Simulation summary

Calculations on an atomically thin sheet of HfZrO4 (hafnium zirconium oxide) (ΔL/L0 = +2% along the in-plane direction orthogonal to a shortest lattice vector, other dimensions clamped) with DFT (PBEsol) yield an electron affinity of 3.4 eV.

With DFT (PBEsol), we obtain for rock-salt LaP [Fm-3m] a volume of 27 Å³ per atom. Experimentally, LaP (Fm-3m) has a volume of 27.34 Å³/atom (diffraction).